At the PET-OMat-S (machine-learned potential) level, Ag2CdPbTe4 in I-42m shows a K_0 of 35 GPa.
When unstrained BeO (wurtzite, P63mc) is measured, the band gap is 10.6 eV. According to SCAN, wurtzite beryllia (-0.75% isotropic strain within the (11-20) plane) has a calculated smallest direct gap of 8.723 eV.
At the r2SCAN+SOC level, Al3Fe4 in I4/mmm (uniaxially strained by +4.5% along [001]) shows a density of electronic states g(E) within roughly 0.2 eV on either side of the Fermi level of 0.460 states/eV per atom, a largest on-site spin moment of 2.593 Bohr magnetons and a magnitude of the largest atomic orbital magnetic moment of 0.050 Bohr magnetons.
At the PET-OMat-S (machine-learned potential) level, Ga2PdLaSi in Imm2 shows a lowest zone-center optical phonon frequency (negative if imaginary) of 32.78 cm⁻¹.